Within GFN1-xTB (tight binding), GeSn2 in P-3m1, No. 164 (at 3 GPa) is found to have a volume of 28.8 Å³/atom. CuZnS2 in P3m1 was studied in DFT-PBE, where its volume equals 19.0 Å³/atom. Mo2ZrTiN4 in Pmm2 was studied in PET-OMat-S (machine-learned potential), where its volume equals 10.5 Å³/atom. Within PET-OMAD-S+D3(BJ) (machine-learned potential), In2AlP3 in P3m1 is found to have a volume of 23.0 Å³/atom. Within SevenNet-0 (machine-learned potential), CaPbSn2O6 in P4/mmm, No. 123 is found to have a volume of 13.7 Å³/atom. As measured, unstrained LuAuSn (F-43m) has a volume of 23.58 Å³/atom (diffraction). Within PET-OMAD-S (machine-learned potential), half-Heusler LuAuSn (ε_[001] = +1.6%, uniaxial) is found to have a volume of 23.8 Å³/atom. Ti2Nb2VN5 in I4mm was studied in DFT-PBEsol, where its volume equals 9.7 Å³/atom. Within DFT-PBEsol, Co3Pt2Ni3 in P-4m2, No. 115 (-2% equibiaxial strain in (001)) is found to have a volume of 11.5 Å³/atom. ordered WSe0.25Te1.75 in Pm, No. 6 was studied in PBE+D3(BJ), where its volume equals 24.2 Å³/atom. Measurements on InN (P63mc) find a volume of 15.39 Å³/atom (diffraction). wurtzite InN in P63mc was studied in PET-MAD-S 1.6+D3(BJ) (machine-learned potential), where its volume equals 15.4 Å³/atom. Ba2ScTaO6 in P4/mmm (-3.6% biaxial strain in the (001) plane) was studied in PET-OMat-S (machine-learned potential), where its volume equals 13.8 Å³/atom. VTa3Si4 in Pmm2, No. 25 was studied in DFT-PBE, where its volume equals 15.4 Å³/atom. Measurements on SnO2 (P42/mnm) find a volume of 11.92 Å³/atom (diffraction). Within DFT-PBEsol, cassiterite (SnO2) is found to have a volume of 12.1 Å³/atom. As measured, Ge (Fd-3m) has a volume of 22.63 Å³/atom (298 K, diffraction). β-tin Ge in I41/amd, No. 141 was studied in r2SCAN+rVV10, where its volume equals 18.4 Å³/atom. In the lab, unstrained Li2CuW2O8 (P-1) shows a volume of 10.64 Å³/atom (diffraction). Within PET-OMat-S (machine-learned potential), Li2CuW2O8 in P-1, No. 2 (ε_[100] = +3%, uniaxial) is found to have a volume of 11.6 Å³/atom. Within DFT-PBE, ordered SrHf0.5Ti0.5O3 in I4/m, No. 87 is found to have a volume of 13.1 Å³/atom.